Within r2SCAN+rVV10, SnSF2 (P3m1) is found to have a volume of 16.8 Å³ per atom. MgGa2GeO6 (R3, no. 146) was studied in r2SCAN meta-GGA, where its volume equals 9.6 Å³ per atom. CuBiSb2 (P-3, no. 147) was studied in r2SCAN+rVV10, where its volume equals 27.0 Å³ per atom. MgNpTiO6 (P-1) was studied in r2SCAN meta-GGA, where its volume equals 11.7 Å³ per atom. GeSi2P4 (C2/m, no. 12) was studied in r2SCAN+rVV10, where its volume equals 21.9 Å³ per atom. Within r2SCAN+rVV10, CoGeMoSe6 (P63mc, no. 186) is found to have a volume of 20.8 Å³ per atom. Ca2MgCdAs2Cl2 (P3m1, no. 156) was studied in r2SCAN meta-GGA, where its volume equals 26.1 Å³ per atom. Within r2SCAN+U, BaLaMnF7 (Pna21) is found to have a volume of 14.5 Å³ per atom. AuNbSbTe4 (Pnma, no. 62) was studied in r2SCAN+rVV10, where its volume equals 28.3 Å³ per atom. Fe2SiO4 (I-42d, no. 122) was studied in r2SCAN+U, where its volume equals 11.8 Å³ per atom. Experimentally, Fe2SiO4 (Pnma) has a volume of 10.96 Å³/atom (296 K, diffraction). Within r2SCAN meta-GGA, Ag2Fe4S7 (P21, no. 4) is found to have a volume of 21.3 Å³ per atom. Within r2SCAN meta-GGA, YScAl2O6 (Pmn21, no. 31) is found to have a volume of 9.8 Å³ per atom. Within r2SCAN meta-GGA, YNiO3 (Pnma) is found to have a volume of 10.5 Å³ per atom. AlO(NO3) (Pca21, no. 29) was studied in r2SCAN+rVV10, where its volume equals 10.5 Å³ per atom. Ca4Y2Mn3Al9 (P-3m1, no. 164) was studied in r2SCAN meta-GGA, where its volume equals 20.6 Å³ per atom. WNi3P4 (P21/m, no. 11) was studied in r2SCAN+rVV10, where its volume equals 12.9 Å³ per atom.